DFT results

ZrN in P63/mmc, neutral N vacancy, 36-atom cell, Zr-rich
functional: PBE
defect formation energy: -0.2 eV

HfGeO4 in P2/c
functional: HSEsol
calculated smallest direct gap: 5.278 eV

C49 TiSi2 in Cmcm, (001) surface, 7.1 Å film
functional: r2SCAN
work function: 4.5 eV
measured: TiSi2 (Fddd): work function = 4.1 eV

Pt2CdZn in P4/mmm, Sn on the Cd site (SnCd), 1 of 8 replaced
functional: PBEsol
density of states within about 0.4 eV of the Fermi level: 0.225 states/eV per atom

BiSbSTe2 in R3m, sheet, 1 layer
functional: PBE+D3(BJ)
mean electron mass: 0.11 electron masses

CdZnO2 (11-20) surface in P3m1, 13.5 Å thin film
functional: r2SCAN
calculated smallest direct gap: 0.864 eV

Rb2PdC2 in P-3m1
functional: HSE06@PBE
calculated band gap: 2.5 eV
measured: optical gap = 2.77 eV (at the absorption edge's inflection point, at an unstated temperature, by diffuse reflectance, on a powder)

Si4C3Ge in Pmm2, neutral Ge on the Si site (GeSi) (next to 2 C), 32-atom supercell, elemental reference states
functional: r2SCAN
defect formation energy: 0.4 eV